Calculated properties

FeI$_{2}$O$_{2}$Sr$_{2}$, 2D slab by DFT (PBE) → calculated band-gap energy 0.00 eV
tetragonal Al$_{5}$Rh$_{2}$Ru$_{3}$ in #123, under biaxial strain of -1% in the (100) plane by DFT (PBEsol) (remark: doubtful: the k-mesh, or the interpolation on it, may be too coarse) → DOS at E$_{F}$ 0.575 states/eV per atom
pyrite-type IrTe$_{2}$, +1.5% uniaxial strain parallel to [111] by PET-MAD-S 1.6 (machine-learned potential) → V/N 23.3 Å3/atom [observed: unstrained IrTe2 (C2): volume = 23.77 Å³/atom (100 K, diffraction)]
rhombohedral Fe$_{4}$Ni in #166 by SevenNet-0 (machine-learned potential) → bulk modulus 156 GPa [observed: Fe0.8Ni0.2 (alloy, ε (hcp), P63/mmc): bulk modulus = 171.8 GPa (high-pressure phase, extrapolated to zero pressure, diamond-anvil XRD)]
Pt3In3Ga2 in Pmm2 by PET-OMat-S (machine-learned potential) → frequency of the lowest Γ-point optical mode (negative values denote imaginary frequencies) -46.83 cm-1
trigonal Al$_{2}$C$_{3}$N$_{3}$Nb$_{8}$ in #164 by DFT (PBE) → cell length a 3.119 Å, c 24.37 Å, calculated density 7.078 g/cm³, mean nearest-neighbor separation 2.268 Å, shortest center-to-vertex distance in the Nb coordination polyhedron 2.145 Å, d$_{max}$ from Nb to its first coordination shell 2.268 Å
orthorhombic As$_{2}$CdPb$_{2}$ in #36 by rev-vdW-DF2 → calculated min. direct gap 0.524 eV
tetragonal Ca$_{2}$O$_{6}$SnTi in #87 by DFT (PBE) → average electron effective mass 0.60 m₀
TiWIr3Ni3 in Pmm2 by rSCAN → average DOS within approximately ±0.2 eV of the Fermi level 0.549 states/eV per atom
half-Heusler BiPdY by DFT-LDA → formation enthalpy -1.03 eV atom⁻¹
tetragonal BiNbO$_{6}$Pb$_{2}$ in #123 by DFT (PBE) (remark: doubtful: it includes the strain energy of another functional's geometry) → formation enthalpy -1.40 eV atom⁻¹
cubic Al$_{12}$Ta in #204 by SevenNet-0 (machine-learned potential) → V/N 16.9 Å3/atom
trigonal GaIn$_{3}$Se$_{3}$Te in #156 by PBE+D3(BJ) → V/N 29.5 Å3/atom
cubic AgTi$_{3}$ in #221, under biaxial strain of -1% in the (001) plane by DFT (PBEsol) (remark: doubtful: differences from other cells or methods may come from unequal k-meshes, smearings or other settings) → highest spin moment of any atom 0.001 Bohr magnetons
PtRuNi<sub>2</sub>Si<sub>4</sub> in Pm by DFT (PBE) → formation enthalpy -0.57 eV atom⁻¹
cubic BaO$_{6}$SrZr$_{2}$ in #225, at 16 gigapascals by HSE06@PBE → calculated min. direct gap 5.317 eV
monoclinic Ga$_{7}$P$_{4}$Sb$_{3}$ in #8, Cm ordering, 48% unlike pairs by HSE06 hybrid DFT → calculated min. direct gap 1.005 eV
orthorhombic AlB$_{3}$N$_{4}$ in #44, at 2 gigapascals by PBE+D3(BJ) → d$_{max}$ from Al to its first coordination shell 1.695 Å, relative volume change -4.986 %
PbSb2Te4 in I-4m2 by TPSS (remark: doubtful: it includes the strain energy of another functional's geometry) → formation enthalpy -0.08 eV atom⁻¹
trigonal BaLi$_{2}$MgO$_{8}$P$_{2}$ in #147 by HSE06@PBE → calculated min. direct gap 7.583 eV
MnP-type NiSi in Pnma by DFT (PBEsol) → average DOS within approximately ±0.2 eV of the Fermi level 0.288 states/eV per atom
BaMn4Sb12 in Im-3 by DFT (PBE) → calculated band gap on the k-point mesh, which may exceed the true gap (0 if below 0.1 eV) 0.00 eV
orthorhombic ordered Hf$_{0.25}$Zr$_{0.75}$O$_{2}$ in #21, under biaxial strain of +0.75% in the (001) plane by r2SCAN meta-GGA → average electron effective mass 0.68 m₀
NaCl-type NW by DFT-LDA → V/N 9.8 Å3/atom [observed: NW (P-6m2): volume = 10.23 Å³/atom (diffraction)]
tetragonal Al$_{2}$GaInN$_{4}$ in #111 by DFT (PBEsol) → frequency of the lowest Γ-point optical mode (negative values denote imaginary frequencies) 152.9 cm-1, mean electronic dielectric constant ε$_{∞}$ 5.717, n$_{avg}$ (long-wavelength limit, mean over directions) 2.391
Ga3AlN2As2 in Cm by PET-MAD-S 1.6 (machine-learned potential) → formation enthalpy -0.38 eV atom⁻¹
tetragonal Al$_{3}$Cu in #123 by r2SCAN meta-GGA → bulk modulus 106 GPa
hexagonal NbS$_{2}$Se$_{2}$W in #187 by PBE+D3(BJ) → V/N 19.2 Å3/atom
cubic Te$_{2}$Zr in #205 by DFT-LDA → energy difference ΔE with respect to the octahedral 1T phase 306.2 meV per atom, Voigt–Reuss–Hill shear modulus 21.34 GPa, aggregate Young's modulus Y (VRH) 58.42 GPa, Poisson's ratio (Voigt–Reuss–Hill average) 0.369, polycrystalline longitudinal sound velocity 3.935 km/s, aggregate shear-wave velocity V$_{S}$ 1.794 km/s
ZrTi3O8 in C2/m, at 3 GPa by DFT (PBE) → V/N 11.1 Å3/atom
In2PSb in P4/mmm by SevenNet-0 (machine-learned potential) → formation enthalpy 0.08 eV atom⁻¹
Mg2Si in Fm-3m by WC → V/N 21.1 Å3/atom [observed: volume = 21.22 Å³/atom (diffraction)]